* Mg2BiI (magnesium bismuth iodide) [P4/mmm, tetragonal]: WC energy of formation -0.59 eV/atom
* TaAs2 [C2/m], -1.5% uniaxial strain along [010]: r2SCAN meta-GGA lattice constant a 9.388 Å, lattice constant b 3.371 Å, lattice constant c 7.819 Å, density 10.22 g/cm³, mean distance to the nearest neighbour 2.598 Å, shortest distance from Ta to its first shell of neighbours 2.658 Å; vs measured: TaAs2 (monoclinic NbAs2-type, C2/m): a = 9.338, b = 3.385, c = 7.757 Å (single crystal, 300 K, single-crystal X-ray diffraction, on the paper's own axes); unstrained TaAs2 (NbAs2 type, C2/m): density 10.34 g/cm³ (X-ray density, X-ray diffraction)
* TaVCo2 [P21/m]: MACE-MPA-0 (machine-learned potential) energy of formation -0.15 eV/atom
* C7H8Cl2O4 [C2, monoclinic]: rVV10 (remark: doubtful) hole mass (harmonic mean over directions) 7.020 m_e